Simulation summary

Calculations on antifluorite Mg2Sn [Fm-3m] (+3% biaxial strain in the (001) plane) with PET-MAD-S 1.6 (machine-learned potential) (remark: without LO-TO splitting) yield a highest phonon wavenumber at q = 0 (without LO–TO splitting) of 229 cm^-1. Measurements on unstrained Mg2Sn (antifluorite, Fm-3m) find a highest zone-centre phonon of 221 cm⁻¹ (ceramic, 300 K, Raman spectroscopy).
Calculations on tetragonal GeSiC2 [P-4m2, #115] (+1% uniaxial strain along [001]) with PBEsol yield a calculated smallest valence-to-conduction band gap at the same k-point of 1.778 eV.